With r2SCAN meta-GGA, we obtain for trigonal Ti3Re3Si2B [#143] a volume of 14 Å³ per atom.

With r2SCAN+rVV10, we obtain for orthorhombic PtGeS [#29] an elastic shear modulus of 88 GPa and an elastic modulus (E) of 222 GPa.

Calculations on monoclinic IrSCl3 [#4] with r2SCAN+rVV10 yield a volume of 24 Å³ per atom.

With r2SCAN+rVV10, we obtain for rhombohedral PdSb2F12 (palladium(II) hexafluoroantimonate) [#148] a theoretical density of 4.80 g/cc, an E_hull (compound itself excluded from the hull) of -49 meV/atom and a cohesive energy per atom of 3.66 eV/atom.

With HSE06+D3, we obtain for monoclinic (PCl3)(BrCl) [#8] a volume of 30 Å³ per atom.

With r2SCAN+rVV10, we obtain for Li6Ge2C6Te5 [R-3m] a volume of 19 Å³ per atom.

Calculations on tetragonal CsSrBr3 (cesium strontium bromide) [#127] with HSE06 hybrid DFT yield a calculated direct gap Eg^dir of 5.68 eV.

With r2SCAN+U, we obtain for triclinic WMoO6 [#2] a calculated VBM–CBM gap of 2.0 eV.

With r2SCAN meta-GGA, we obtain for tetragonal TaNbNi4 [#123] (element: H) an average H binding energy at interstitial sites of -0.04 eV/atom, a ΔV/V0 on H insertion of 2.7 %, a hydrogen atoms accommodated per host formula unit of 1, an energy of the H-filled structure relative to competing phases of 81 meV/atom and a magnitude of ΔV per incorporated H atom of 2.1 Å³.

With r2SCAN meta-GGA, we obtain for cubic ZrH (zirconium monohydride) [#227] a net spin moment of 0.0 μB per atom.

With DFT (PBE), we obtain for monoclinic AlTaO4 (aluminum tantalate) [#5] a heat of formation of -2.9 eV/atom.

With HSE06 hybrid DFT, we obtain for Tl2PbZrSe4 [C2/c] a calculated VBM–CBM gap of 1.1 eV.

Calculations on tetragonal Rb2HgO2 [#139] with r2SCAN+rVV10 yield a theoretical density of 5.67 g/cc, an E_hull (compound itself excluded from the hull) of -238 meV/atom and a cohesive energy per atom of 2.81 eV/atom.

With r2SCAN meta-GGA, we obtain for monoclinic La2NiIrO6 [#14] a heat of formation of -2.4 eV/atom.

Calculations on hexagonal Ba3MnSe5 [#176] (transition: Néel) with r2SCAN+rVV10 fit to orders yield a Weiss temperature θ from a fit to spin-configuration energies of -234 K, a magnon bandwidth W from a fit to the energies of magnetic configurations of 22 meV and a spin-wave velocity (total-energy mapping) of 10.5 km s⁻¹.

Calculations on orthorhombic Sr2CrO3 [#71] with r2SCAN meta-GGA yield a max. atomic moment of 2.70 μB, a Js of 0.00 T and an energy by which FM order is favored over the best competing order of -265 meV per magnetic atom.

With r2SCAN+rVV10, we obtain for K2Te2 [P-62m] a bulk elastic modulus of 16 GPa.

With GW (G0W0 from r2SCAN), we obtain for RuAsTe [P21/c] (start: r²SCAN) a calculated VBM–CBM gap of 1.4 eV.

Calculations on orthorhombic Fe3NiZnB4 [#44] with r2SCAN meta-GGA yield a bulk elastic modulus of 213 GPa.

With r2SCAN meta-GGA, we obtain for hexagonal YCu2 [#191] an elastic shear modulus of 20 GPa and an elastic modulus (E) of 55 GPa.

With r2SCAN+U, we obtain for orthorhombic CoPO4 (cobalt(III) phosphate) [#20] a volume of 14 Å³ per atom.

Calculations on rock-salt ScS [Fm-3m] (no spin) with DFT (PBE) yield a theoretical density of 3.60 g/cc, a cohesive energy per atom of 5.48 eV/atom and a total DOS at the Fermi energy of 0.54 per eV per atom. As measured, ScS (NaCl type, Fm-3m) has a density of 3.66 g/cm³ (298 K).

With r2SCAN+U, we obtain for monoclinic Mn2(SO4)3 (manganic sulfate) [#5] a calculated VBM–CBM gap of 0.6 eV.

With r2SCAN+D4, we obtain for monoclinic Bi6O7Se2 [#5] a net spin moment of 0.0 μB per atom.

With r2SCAN meta-GGA, we obtain for monoclinic Ca2Pt2Si [#15] a calculated VBM–CBM gap of 0.0 eV.

With DFT (PBE), we obtain for rhombohedral Eu7O7Br4 [#160] a heat of formation of -2.7 eV/atom.

With r2SCAN meta-GGA, we obtain for hexagonal CaPd3Ge2 [#191] a theoretical density of 7.72 g/cc, a cohesive energy per atom of 4.35 eV/atom and a total DOS at the Fermi energy of 0.43 per eV per atom.

With r2SCAN meta-GGA, we obtain for CaAlBO4 [Pnma] a net spin moment of 0.0 μB per atom.

Calculations on orthorhombic CsBa2InPa2O9 [#38] with r2SCAN meta-GGA yield a net spin moment of 0.0 μB per atom.

With r2SCAN meta-GGA, we obtain for SrHg2 [I4/mmm] a net spin moment of 0.0 μB per atom.

With r2SCAN+rVV10, we obtain for tetragonal thallium indium ditelluride a volume of 33 Å³ per atom. When it is measured, the volume is 32.28 Å³/atom (diffraction).

With DFT (PBE), we obtain for LuPt2In [Fm-3m] a calculated VBM–CBM gap of 0.0 eV.